Compound, Symmetry, System, Method, Volume [Å³ per atom], measured
As₂Ge₅Zn, #115, -, hybrid DFT (HSE06), 22.9, -
NF3, F23, -, r²SCAN+rVV10, 22.0, -
Cl₂HgPtTe₂, #152, -, r²SCAN+rVV10, 27.1, -
BIr₃Sc, #55, -, DFT (r2SCAN), 13.6, BIr3Sc (Pm-3m): volume = 12.79 Å³/atom (diffraction)
LiY2NCl2, P63/mmc, -, DFT (PBEsol), 17.5, -
orthorhombic As₂Si, -, no spin, r²SCAN+rVV10, 23.2, As2Si (Pa-3): volume = 18.21 Å³/atom (diffraction)
Au₂CuNbSe₃Te, #8, -, DFT (r2SCAN), 26.7, -
BiPoSb, #156, -, r²SCAN+rVV10, 34.5, -
rock-salt LaTe, Fm-3m, -, DFT (r2SCAN), 34.2, volume = 33.22 Å³/atom (diffraction)
CoGePa, #62, -, DFT (r2SCAN), 18.3, -
SbSc₂Se, #59, -, DFT (r2SCAN), 23.4, -
Mg₂Na₂Zn₁₅, #166, -, DFT (r2SCAN), 16.3, -
F₆Na₂O₁₆SiW₄Zn₄, #12, -, HSEsol, 11.2, -
Rb2HgZn2GeTe6, C2/c, -, DFT (r2SCAN), 36.2, -
ordered HgTe₀.₅S₀.₅, #122, -, r²SCAN+rVV10, 29.9, -
Pt2Au4Ga, I4/mmm, -, DFT (r2SCAN), 16.4, -
AgRhS₂, #156, -, r²SCAN+rVV10, 17.9, -
RbSr2BiO5, Immm, -, DFT (r2SCAN), 17.2, -
NdN, R3m, -, optB86b-vdW, 17.0, NdN (Fm-3m): volume = 17.08 Å³/atom (diffraction)
CeZr7O16, I-4m2, -, DFT (r2SCAN), 11.6, -
MgSn4Se5, I4/m, -, r²SCAN+rVV10, 26.0, -
IrRh₈Ru₂V, #139, -, DFT (r2SCAN), 13.6, -
Sr4Bi2O, I4/mmm, -, DFT (r2SCAN), 31.6, -
rock-salt NTh, #225, -, DFT (r2SCAN), 17.3, volume = 17.01 Å³/atom (diffraction)